Simulation summary

Q: What does PBE+D3(BJ) give for ZrCl4 (P2/c) (+1.5% biaxial strain in the (010) plane)?
A: The energy relative to the unstrained cell is 0.651 meV/atom and the mean in-plane stress, positive in tension is 0.367 GPa.

Q: What does PBEsol give for PbSnO2S (P4/mmm, No. 123)?
A: The energy of formation is -0.91 eV per atom.

Q: What does PBE+D3(BJ) give for CdHgS2 (P3m1, No. 156)?
A: The volume is 25.9 Å³ per atom.

Task: estimate the revPBE result for cubic PbVO3 (Pm-3m, No. 221) (ferromagnetic configuration) (remark: doubtful: it includes the strain energy of another functional's geometry).
Answer: energy of formation -1.72 eV per atom

Q: What does PET-OMat-S (machine-learned potential) give for MoCSi (I4mm, No. 107) (under biaxial strain of +1.6% in the (001) plane, other dimensions fixed) (remark: without LO-TO splitting)?
A: The top optical phonon is 468 cm⁻¹.

Experimentally, MoN (P63mc) has a volume of 10.01 Å³/atom (diffraction).
Task: estimate the LDA result for δ-MoN (P6_3mc, No. 186).
Answer: volume 9.7 Å³ per atom

Q: What does PBE give for CoGeSb (Pbca, No. 61)?
A: The volume is 17.9 Å³ per atom.

Q: What does optB88-vdW give for Na4MoWO8 (F-43m, No. 216) (uniaxially strained by +1.2% along [110])?
A: The hole mass (harmonic mean over directions) is 3.781 m_e.

Q: What does r2SCAN+SOC give for KBiHf2O6 (Fm-3m, No. 225) (remark: doubtful)?
A: The hole mass (harmonic mean over directions) is 1.636 m_e.

Task: estimate the PBE+D4 result for CdZnO2 (P3m1, No. 156) (remark: without LO-TO splitting).
Answer: top optical phonon 527 cm⁻¹

Task: estimate the PBEsol result for Ba3ZrHf2O9 (P-3m1, No. 164).
Answer: volume 14.5 Å³ per atom

Task: estimate the PBE result for Sc6InAlN8 (Pmmm, No. 47) (uniaxially strained by +1.5% along [100]).
Answer: longest distance from Al to its first shell of neighbours 2.201 Å and mean transverse strain -0.303 %

When GaSb (F-43m) is measured, the highest zone-centre phonon is 225.6 cm⁻¹ (zinc blende, Raman scattering).
Task: estimate the MACE-MPA-0+D3(BJ) (machine-learned potential) result for GaSb (remark: without LO-TO splitting).
Answer: top optical phonon 210 cm⁻¹

Task: estimate the PBE result for NaAgClBr (R3m) (+1% biaxial strain in the (0001) plane).
Answer: volume 24.6 Å³ per atom

Q: What does MACE-MPA-0 (machine-learned potential) give for Ti3V3GeSi2 (P-62m, No. 189)?
A: The volume is 14.6 Å³ per atom.

Q: What does PBE give for MgPb2S2Se (Imm2, No. 44) (biaxially strained by +1% in the (100) plane)?
A: The longest distance from Pb to its first shell of neighbours is 3.174 Å and the strain normal to the (100) plane is -0.651 %.

Task: estimate the PET-OMAD-S (machine-learned potential) result for RhCuAl2 (P4/mmm, No. 123).
Answer: shear modulus (Hill average) 64.07 GPa, Young's modulus (Hill average) 168.7 GPa, elastic constant C11 211.7 GPa, elastic constant C12 117.9 GPa, elastic constant C13 136.1 GPa and elastic constant C33 178.0 GPa

Q: What does PBE give for BaSrZr2O6 (Pmm2, No. 25)?
A: The bulk modulus is 141 GPa.

Task: estimate the PBE result for tetragonal perovskite KNbO3 (uniaxially strained by +2.4% along [100]).
Answer: energy relative to the unstrained cell 6.340 meV/atom and uniaxial stress, positive in tension 6.337 GPa

Task: estimate the optB88-vdW result for a 2D sheet of HfSeTe (remark: doubtful: so small a gap may close between the k-points).
Answer: calculated band gap 0.03 eV

Task: estimate the PBEsol result for Fe3Li3Se4 (Cm, No. 8) (remark: not the ground state).
Answer: volume 18.7 Å³ per atom

Task: estimate the r2SCAN result for KScTi2O6 (Amm2, No. 38).
Answer: hole mass (harmonic mean over directions) 1.602 m_e

In the lab, Fe (Im-3m) shows a bulk modulus of 169.8 GPa (bcc).
Task: estimate the PBEsol result for α-Fe.
Answer: bulk modulus 224 GPa

Task: estimate the PBEsol result for PtNi3Al4 (R3, No. 146).
Answer: lattice constant a 6.584 Å, lattice constant c 8.104 Å, density 7.845 g/cm³, mean distance to the nearest neighbour 2.423 Å, shortest distance from Pt to its first shell of neighbours 2.487 Å and longest distance from Pt to its first shell of neighbours 2.881 Å